r²SCAN predicts that Ge5 Se3 Sn2 Te4 (space group Cm, #8) (+1% (100) biaxial strain) has a unit cell dimension a of 42.28 angstrom, a length of lattice vector b of 4.185 angstrom, a unit-cell edge length c of 4.575 angstrom, a ρ of 5.529 g/cm³, a ⟨dNN⟩ of 2.725 angstrom and a shortest Ge–neighbor distance in the first coordination shell of 2.586 angstrom.

HSE06 gives In4Te3 (space group Pnnm) (-3% biaxial strain in the (100) plane) a calculated energy gap of 0.32 eV. Experimentally, unstrained In4Te3 (Pnnm) has a band gap of 0.48 eV.

LDA predicts that Mn1 Pb2 Te4 (space group R-3m, #166) has a DOS within ~0.2 eV of EF of 0.509 states/eV per atom, a spin polarisation near the Fermi level of 48.27 % and a largest local spin magnetic moment μ_spin of 3.653 μ_B.

HSE06 gives MoP2 (molybdenum diphosphide) (space group Cmc21, #36) (-0.8% (001) biaxial strain) an atomic volume of 14.2 A^3/atom.

PBEsol gives In3 Pd2 Y3 (space group P-62m, #189) (-2.4% (0001) biaxial strain) an atomic volume of 22.3 A^3/atom.

HSE06 gives In3AlAs2Sb2 (space group P-4m2) (+2.4% uniaxial strain along [100]) a calculated energy gap of 0.44 eV.

PBEsol predicts that Ba1 Cl1 Cs2 I3 (space group Immm, #71) has an average electron effective mass of 0.37 m_0.

r²SCAN gives Ag4 Pt4 Sc1 Y3 (space group Cm, #8) a shortest Y–neighbor distance in the first coordination shell of 2.863 angstrom and a distance from yttrium to the furthest atom in its first coordination sphere of 3.259 angstrom.